DFT results

Task: estimate the optB88-vdW result for RbAuO (space group I4/mmm).
Answer: atomic volume 23.7 Å3/atom

Task: estimate the HSE06 hybrid DFT result for TaVN(11-20) surface (space group P3m1) (6.0 Å film).
Answer: density of states within about 0.2 eV of the Fermi energy 0.476 states/eV per atom

In experiments on Bi2Te3 (rhombohedral tetradymite, R-3m), the band gap is 0.14 eV (film, 10 layers, 300 K, ARPES).
Task: estimate the r²SCAN+D4 result for a sheet of Bi2Te3 (space group R3m) (2 layers).
Answer: calculated E_gap 0.87 eV

Q: What does DFT-LDA give for MgIn2As2(11-20) surface (space group P6_3/mmc) (8.1 Å film) (remark: doubtful)?
A: The density of states within about 0.2 eV of the Fermi energy is 0.084 states/eV per atom.

Q: What does DFT (PBEsol) give for a neutral vacancy on the Cu sublattice (VCu) in Sr2Cu2ZrSe5 (space group C2/m) (30-atom cell, from the pure elements)?
A: The formation energy E_f is 0.57 eV.

Q: What does r2SCAN meta-GGA give for ordered InP0.875Sb0.125 (space group R3m)?
A: The calculated E_gap (HOMO-LUMO) is 0.000 eV.

Task: estimate the rev-vdW-DF2 result for the (110) surface of Rh5Zn4Si (space group P4/mmm) (4.2 Å film) (remark: doubtful).
Answer: density of states within about 0.2 eV of the Fermi energy 1.125 states/eV per atom

Q: What does vdW-DF3-opt2 give for RbH2OF(010) surface (space group Pnma) (4.1 Å film) (remark: doubtful: the cells may differ in a second way, such as a distortion that only some of them made, so their differences needn't come from the stated change)?
A: The IP is 6.25 eV.